DFT results

Within PBEsol, MnFe2S4 (space group C2/m, #12) (remark: doubtful) is found to have an average volume per atom of 12.8 Å3/atom.

TiInSeS (space group R3m, #160) was studied in LDA (remark: doubtful: it includes the strain energy of another functional's geometry), where its enthalpy of formation equals -1.01 eV/atom.

Within MS0, Ca2LaGaN (space group P4/mmm, #123) is found to have an average volume per atom of 24.1 Å3/atom.

Within PBEsol, HfPtGe (space group Pnma, #62) is found to have an enthalpy of formation of -0.96 eV/atom.

Within MS-B86bl, Lu3GaAlN5 (space group I4mm, #107) is found to have an enthalpy of formation of -1.02 eV/atom.

Within HSE06, Sc2GaN3 (space group I4/mmm, #139) (+2% biaxial strain in the (001) plane) is found to have a calculated bandgap energy of 1.52 eV.

Within r2SCAN, ordered Mg0.4Zn0.6Se0.6Te0.2S0.2 (space group Cm, #8) is found to have an average volume per atom of 24.5 Å3/atom.

Within mBEEF, BaSc2Ag3 (space group P4/mmm, #123) is found to have an average DOS within approximately ±0.2 eV of the Fermi level of 0.711 states/eV per atom.

Within PBEsol, B3 MgTe (+2% uniaxial strain along [001]) (remark: without LO-TO splitting) is found to have an ω_max(Γ) of 240 cm-1. In experiments on unstrained MgTe (phase not stated), the zone-centre TO phonon is 235 cm⁻¹ (300 K, Raman spectroscopy).

NbSnS2Se2 (space group P-3m1, #164) was studied in r2SCAN+rVV10, where its average DOS within approximately ±0.2 eV of the Fermi level equals 0.359 states/eV per atom.

Within r2SCAN, 3R-LaCuO2 is found to have a lowest Γ-point phonon frequency excluding acoustic modes (imaginary reported as negative) of 119.3 cm-1, a Tr(κ_L)/3 at 300 K of 14.77 W/m-K, a κ_L perpendicular to c at 300 K of 12.70 W/m-K, a κ_L,c(300 K) of 18.91 W/m-K and an orientation-averaged phonon thermal conductivity at 300 K for isotopically pure material of 14.83 W/m-K.

Li (space group Im-3m, #229) (+2.4% uniaxial strain along [001]) was studied in HISS, where its average volume per atom equals 21.4 Å3/atom. When unstrained Li (Im-3m) is measured, the volume is 21.05 Å³/atom (20 K, diffraction).

Within HISS, InBi2Te (space group P-1, #2) is found to have a calculated bandgap energy of 0.00 eV.

Within rMS-RPBEl, PdNi2AgIn2 (space group Cmmm, #65) is found to have an average volume per atom of 17.9 Å3/atom.

LuNa2GaS4 (space group I-4) was studied in SCAN (remark: doubtful: it includes the strain energy of another functional's geometry), where its enthalpy of formation equals -1.45 eV/atom.

Ga6N2Sb3As (space group P1, #1) was studied in HSE06, where its average DOS within approximately ±0.4 eV of the Fermi level equals 0.080 states/eV per atom.

Mg2HgZn3Se6 (space group P3m1) (on the lattice of Mg2HgZn3S6) was studied in r2SCAN, where its mean NN distance equals 2.385 Å and its Se-site bond length averaged over the 4 nearest neighbours equals 2.415 Å.

SrCd4 (space group I4/mmm) was studied in r2SCAN, where its average DOS within approximately ±0.2 eV of the Fermi level equals 0.505 states/eV per atom.

La5YMo2O12 (space group P1, #1) was studied in HISS (remark: not the ground state), where its highest spin moment of any atom equals 2.076 μ_B and its Y3MoO6–La3MoO6 mixing energy (R-3 endmembers as reference) equals 7.112 meV/atom.

Within r2SCAN-L, Co2CuAl (space group Fm-3m, #225) (on the lattice of Rh2CuAl) is found to have a net magnetization of 0.56 Bohr magnetons per atom.

Within r2SCAN, Zr2CuZn6 (space group P6/mmm, #191) is found to have an average DOS within approximately ±0.2 eV of the Fermi level of 0.436 states/eV per atom.

Within PBEsol, Mn3Si (space group P6_3/mmc, #194) (remark: not the ground state) is found to have an average volume per atom of 10.9 Å3/atom. Experiment gives Mn3Si (Fm-3m) a volume of 11.71 Å³/atom (diffraction).

Within r2SCANh, CaAl2Si2-type BaCd2As2 (at 1 GPa) is found to have a calculated smallest direct gap of 1.212 eV. As measured, BaCd2As2 (P-3m1) at ambient pressure has a band gap of 0.73 eV (powder, photoluminescence).

Ba2CaTe3 (space group P-3m1, #164) was studied in LDA, where its average volume per atom equals 36.9 Å3/atom.

ScIn2N3 (space group P-3m1, #164) (-0.5% biaxial strain in the (0001) plane) was studied in r2SCAN, where its average volume per atom equals 12.2 Å3/atom.

Within PBEsol, CsHO (space group Cmc2_1, #36) is found to have an average volume per atom of 17.5 Å3/atom.

Within PBEsol, WC-type VN is found to have a C33 of 952.3 GPa, a C44 of 297.0 GPa, a maximum phonon frequency at Γ (simulation cell) of 636.5 cm-1, a Poisson's ratio ν_H in the Hill approximation of 0.193, a longitudinal sound velocity v_l (polycrystalline) of 10.68 km s⁻¹ and a transverse elastic wave velocity in the polycrystal of 6.584 km s⁻¹. Experiment gives VN (Fm-3m) a Poisson's ratio of 0.256 (film, VRH average of measured elastic constants).

Mg2ScTaO6 (space group R3, #146) was studied in MACE-MPA-0 (machine-learned potential), where its B_0 equals 157 GPa.

InAl2P2Sb (space group P3m1, #156) (+3.6% biaxial strain in the (0001) plane, other dimensions held) was studied in PBEsol, where its average DOS within approximately ±0.2 eV of the Fermi level equals 0.070 states/eV per atom, its strain energy equals 24.68 meV/atom and its mean in-plane stress (negative in compression) equals 4.305 GPa.

Within vdW-DF3-opt1, NaAgLiRhH6 (space group F-43m, #216) is found to have a harmonic average of the effective mass of holes over crystal directions of 0.869 m0, a modulus of rigidity (Hill average) of 32.60 GPa, an E_Hill of 82.75 GPa, a maximum phonon frequency at Γ (simulation cell) of 2034 cm-1, a Poisson's ratio ν_H in the Hill approximation of 0.269 and a longitudinal sound velocity v_l (polycrystalline) of 4.694 km s⁻¹.

Within PBEsol, ilmenite NiTiO3 (space group R-3) (-1% uniaxial strain along [0001]) (remark: not the ground state) is found to have an average volume per atom of 9.7 Å3/atom. In the lab, unstrained NiTiO3 (R-3) shows a volume of 10.08 Å³/atom (diffraction).

CaCdPH (space group R-3m, #166) was studied in rev-vdW-DF2, where its C13 equals 27.07 GPa, its C33 equals 74.50 GPa, its C44 equals 37.72 GPa, its Poisson's ratio ν_H in the Hill approximation equals 0.221, its longitudinal sound velocity v_l (polycrystalline) equals 4.914 km s⁻¹ and its transverse elastic wave velocity in the polycrystal equals 2.941 km s⁻¹.